Computed values

crystal  symmetry  system  method  remark  result  lab value
cadmium mercury sulfide Cd₄HgS₅  Imm2  +3% equibiaxial strain in (001), other strain components zero  DFT (PBEsol)  -  lowest optical phonon at the zone centre (negative if imaginary) 31.87 cm⁻¹  -
indium aluminum oxide InAlO₃  R3c  -  DFT (r2SCAN)  -  energy of formation -2.5 eV per atom  -
tin germanide SnGe₅  P3m1  -  DFT (PBE)  -  lattice constant a 4.184 Å; lattice constant c 10.27 Å; density 5.138 g/cm³; mean distance to the nearest neighbour 2.525 Å; shortest distance from Ge to its first shell of neighbours 2.491 Å; longest distance from Ge to its first shell of neighbours 2.683 Å  -
scandium orthotantalate (ScTaO₄)  I4̄m2  -  vdW-DF2  -  volume 14 Å³ per atom  -
rutile tin(IV) oxide  -  +0.8% strain applied along the [001] axis  hybrid DFT (HSE06)  -  theoretical band gap 2.8 eV  SnO2 (P42/mnm): band gap 3.6 eV (n-type)
hafnium zirconium tin selenide HfZrSn₂Se₈  C2  -3% equibiaxial strain in (010), other strain components zero  DFT (PBEsol)  -  energy relative to the unstrained cell 5.940 meV/atom; mean in-plane stress, positive in tension -1.032 GPa  -
Ge5SiN8  Pm  +1% uniaxial strain along [010]  DFT (PBEsol)  -  mean electron mass 0.29 electron masses  -
aluminum indium phosphide Al₃InP₄  Amm2  Imm2 ordering  hybrid DFT (HSE06)  doubtful: it includes the strain energy of another functional's geometry  energy relative to the P-43m order 7.051 meV/atom  -
tungsten(IV) sulfide (WS₂)  P6₃/mmc  -  GW (G₀W₀@PBE)  -  theoretical band gap 1.3 eV  band gap 1.35 eV (indirect)
SiO2  Pna21  -  SevenNet-0 (machine-learned potential)  -  shear modulus (Hill average) 33.49 GPa; Young's modulus (Hill average) 64.30 GPa; Poisson's ratio (Hill average) -0.040; longitudinal speed of sound in a polycrystal 5.500 km/s; transverse speed of sound in a polycrystal 3.963 km/s; elastic Debye temperature 510.6 K  SiO2 (amorphous): Poisson's ratio 0.17, Debye temperature 494 K (from elastic constants, Spectrosil fused silica, sound velocities); SiO2 (amorphous, fused quartz): longitudinal speed of sound 5968 m/s; SiO2 (amorphous, fused silica): Young's modulus 72 GPa (298 K); SiO2 (amorphous, glass): shear modulus 31 GPa; SiO2 (amorphous, vitreous silica): transverse speed of sound 3.75 km/s (ultrasonics)
GeZr₂TiO₈  P4̄m2  -  DFT (r2SCAN)  -  hole mass (harmonic mean over directions) 1.319 m_e  -
β-trisilicon tetranitride  -  +2% strain applied along the [0001] axis  PBEsol+D3(BJ)  -  theoretical smallest direct gap 3.931 eV  unstrained Si3N4 (cubic spinel, Fd-3m): band gap 4.8 eV (powder, soft X-ray absorption and emission spectroscopy)
Nb₄CN₃  Cmmm  -  DFT (PBE)  -  volume 11 Å³ per atom  -
Ti₂SeS  Pmc2₁  -  DFT (PBEsol)  -  lattice constant a 3.338 Å; lattice constant b 6.022 Å; lattice constant c 6.292 Å; density 5.430 g/cm³; mean distance to the nearest neighbour 2.448 Å  -
double perovskite MgLa₂TiO₆  -  -3% isotropic strain within the (001) plane  DFT (PBE)  -  lattice constant a 5.412 Å; lattice constant b 5.483 Å; lattice constant c 9.755 Å; density 6.140 g/cm³; mean distance to the nearest neighbour 2.048 Å; shortest distance from Ti to its first shell of neighbours 1.938 Å  MgLa2TiO6 (P21/c): a = 5.564 Å (powder XRD, on the paper's own axes)
Cu4ICl3  P-43m  -  GLLB-SC  -  theoretical band gap 2.3 eV  -